First-principles data

Ga$_{4}$Te$_{3}$Se (Pm) by HSE06+D3(BJ) → V/N 27.5 Å^3/atom
In$_{2}$HfY (P4/mmm) by PBEsol → V/N 23.2 Å^3/atom
bct silicon (I4/mmm), uniaxially strained by +1.5% along [001] by r2SCAN → V/N 21.4 Å^3/atom [experimental value: unstrained Si (Fd-3m): volume 20.02 Å³/atom (298 K, diffraction)]
Pb$_{2}$CdS$_{3}$ (Immm), biaxial ε$_{∥}$ = +1.6%, (001) plane by WC → V/N 24.5 Å^3/atom
AlRhIrTa (I$\bar{4}$m2) by PBEsol → V/N 14.7 Å^3/atom
Mg5HgO6 (P-6m2) by SevenNet-0 (machine-learned potential) → V/N 12.7 Å^3/atom
K$_{3}$H$_{2}$F (I4/mmm) by PET-MAD-S 1.6 (machine-learned potential) → V/N 20.8 Å^3/atom
BaAl2O4 (P6322) by HSE06 → V/N 14.9 Å^3/atom [experimental value: volume 14.88 Å³/atom (diffraction)]
NiCoGe$_{4}$ (R$\bar{3}$m), under 2.5 GPa pressure by HSE06 → V/N 14.5 Å^3/atom
Cd2SnPbAs4 (I-42m) by HSE06 → V/N 29.1 Å^3/atom
AgAlCl3Br (P1) by PBEsol → V/N 29.2 Å^3/atom
GaAl$_{4}$P$_{3}$Se$_{3}$ (Pmm2) by HSEsol → V/N 22.0 Å^3/atom
mercuric hexafluorosilicate (HgSiF$_{6}$) (R$\bar{3}$) by PET-MAD-S 1.6 (machine-learned potential) → V/N 12.5 Å^3/atom
SnRbP (R3m) by PBEsol+D3 → V/N 29.7 Å^3/atom
W$_{3}$C$_{2}$ (R$\bar{3}$c) by PBEsol → V/N 11.6 Å^3/atom
B4NP3 (P3m1) by r2SCAN → V/N 10.3 Å^3/atom
In$_{2}$Al$_{5}$As$_{6}$Bi (R3m) by r2SCAN → V/N 25.5 Å^3/atom
GaAl$_{2}$Zn$_{6}$V$_{3}$ (C2/m), biaxial ε$_{∥}$ = -1.5%, (001) plane by PBEsol → V/N 13.2 Å^3/atom
zinc germanate (Zn$_{2}$GeO$_{4}$) (Cmmm) by HSE06 → V/N 10.5 Å^3/atom [experimental value: Zn2GeO4 (R-3): volume 13.41 Å³/atom (diffraction)]
Ga$_{4}$V$_{2}$Zn (I4/mmm) by AM05 → V/N 15.1 Å^3/atom
Cu$_{8}$Ir (I4/mmm), uniaxially strained by +0.75% along [110] by PBEsol → V/N 11.7 Å^3/atom
MgCa$_{3}$O$_{4}$ (Cmmm), uniaxially strained by -1.6% along [001] by r²SCAN+D3(BJ) → V/N 12.4 Å^3/atom
LaCu3Al2 (P6/mmm) by GAM → V/N 17.3 Å^3/atom
hexagonal diamond tin by r2SCAN → V/N 35.3 Å^3/atom [experimental value: Sn (I41/amd): volume 27.05 Å³/atom (diffraction)]
Mo$_{2}$VB$_{2}$ (P4/mbm) by HISS+SOC → V/N 10.5 Å^3/atom
A15 trichromium silicide, biaxial ε$_{∥}$ = -1%, (111) plane by r²SCAN+rVV10 → V/N 11.0 Å^3/atom [experimental value: unstrained Cr3Si (Pm-3n): volume 11.81 Å³/atom (diffraction)]
SnYN$_{2}$ (R$\bar{3}$m) by LDA → V/N 14.0 Å^3/atom
D019 Mg$_{3}$Y (P6$_{3}$/mmc) by PET-MAD-S 1.6 (machine-learned potential) → V/N 25.2 Å^3/atom
AgSbF6 (R-3), at 12 GPa by HISS → V/N 12.3 Å^3/atom [experimental value: AgSbF6 (Ia-3) at ambient pressure: volume 14.93 Å³/atom (diffraction)]
CdI2-type tin(IV) selenide by r²SCAN+D3(BJ) → V/N 26.3 Å^3/atom [experimental value: volume 25.64 Å³/atom (diffraction)]
Zr$_{2}$As$_{2}$O (C2/m) by MACE-MPA-0 (machine-learned potential) → V/N 20.2 Å^3/atom
AuTaZr (P4/nmm) by r2SCAN → V/N 19.2 Å^3/atom